{"compound": "LaAlTa2O8", "space_group": "Cm", "system": "F substituting for O (site 4 of 8), 3.12% F", "method": "hybrid DFT (HSE06)", "calculated max. energy gap near E_F [eV]": 4.820, "calculated occupied-unoccupied gap [eV]": 0.000}
{"compound": "BaPb2Ti3O9", "space_group": "Pm", "system": "neutral vacancy on the O sublattice (V_O) (site 4 of 9), 30-atom cell", "method": "hybrid DFT (HSE06)", "calculated max. energy gap near E_F [eV]": 2.444, "calculated occupied-unoccupied gap [eV]": 0.617, "total spin moment m_s of the cell [μB]": 0.000, "largest on-site spin moment [μB]": 0.460}
{"compound": "Cd2Hg3Zn3S8", "space_group": "P-4", "method": "HLE17", "calculated max. energy gap near E_F [eV]": 1.655, "calculated occupied-unoccupied gap [eV]": 1.655}
{"compound": "Li3HTeO4", "space_group": "P21/m", "system": "neutral vacancy on the O sublattice (V_O) (next to 1 H), 36-atom cell", "method": "HSE06+D3(BJ)", "calculated max. energy gap near E_F [eV]": 4.700, "calculated occupied-unoccupied gap [eV]": 4.700}
{"compound": "fergusonite CaMoO4", "system": "Re dopant on a Mo site (Re_Mo), 1 in 4", "method": "HISS", "calculated max. energy gap near E_F [eV]": 2.957, "calculated occupied-unoccupied gap [eV]": 2.846, "total spin moment m_s of the cell [μB]": 1, "largest on-site spin moment [μB]": 0.448, "measured": "undoped CaMoO4 (tetragonal scheelite, I41/a): band gap = 4.5 eV (single crystal, optical absorption)"}
{"compound": "NaAgTl2F6", "space_group": "R3", "system": "O dopant on a F site (O_F) (2-fold site), 1 in 18", "method": "OFR2", "remark": "doubtful", "calculated max. energy gap near E_F [eV]": 1.132}
{"compound": "AlAsSe3", "space_group": "C2/m", "method": "HSE06+D3(BJ)", "calculated max. energy gap near E_F [eV]": 1.513, "calculated occupied-unoccupied gap [eV]": 1.513}
{"compound": "BaSb2Al2O7", "space_group": "R32", "system": "Ga dopant on an Al site (Ga_Al), 1 in 8", "method": "hybrid DFT (HSE06)", "calculated max. energy gap near E_F [eV]": 4.474, "calculated occupied-unoccupied gap [eV]": 4.474}
{"compound": "TiAuAl", "space_group": "F-43m", "system": "Ta substituting for Ti, 1 in 8", "method": "hybrid DFT (HSE06)", "calculated max. energy gap near E_F [eV]": 0.998, "calculated occupied-unoccupied gap [eV]": 0.000}
{"compound": "NaCl-type KBr", "system": "neutral Xe interstitial (Xe_i), 54-atom cell", "method": "DD-RSH-CAM", "calculated max. energy gap near E_F [eV]": 6.767, "calculated occupied-unoccupied gap [eV]": 6.767, "measured": "undoped KBr (rock-salt, Fm-3m): band gap = 7.5 eV (approximate)"}
{"compound": "MgCd7Se4Te4", "space_group": "Cm", "system": "close pair", "method": "hybrid DFT (HSE06)", "calculated max. energy gap near E_F [eV]": 1.192, "calculated occupied-unoccupied gap [eV]": 1.192}
{"compound": "B4 MgSe", "method": "evGW0@r2SCAN", "calculated max. energy gap near E_F [eV]": 4.503, "calculated occupied-unoccupied gap [eV]": 4.503, "measured": "MgSe (zinc blende, F-43m): band gap = 4.05 eV (300 K)"}
{"compound": "stishovite (SiO2)", "system": "H dopant on an O site (H_O), 6.25% H", "method": "HLE17", "calculated max. energy gap near E_F [eV]": 4.010, "calculated occupied-unoccupied gap [eV]": 0.999, "measured": "undoped SiO2 (P42/mnm): optical gap = 8.75 eV (single crystal, 290 K, optical absorption threshold)"}
{"compound": "HfSe", "space_group": "I41md", "system": "Ti substituting for Hf, 1 in 18", "method": "r2SCAN0", "remark": "doubtful: the k-points may have missed a band edge, or a crossing of bands", "calculated max. energy gap near E_F [eV]": 0.841, "calculated occupied-unoccupied gap [eV]": 0.841}
{"compound": "Ga5Al2P5As2", "space_group": "Cm", "method": "hybrid DFT (HSE06)", "calculated max. energy gap near E_F [eV]": 2.154, "calculated occupied-unoccupied gap [eV]": 2.154}
{"compound": "Mg2C3", "space_group": "C2/m", "system": "N substituting for C (5-fold site), 1 in 36", "method": "DFT (LDA)", "calculated max. energy gap near E_F [eV]": 1.241, "calculated occupied-unoccupied gap [eV]": 0.000}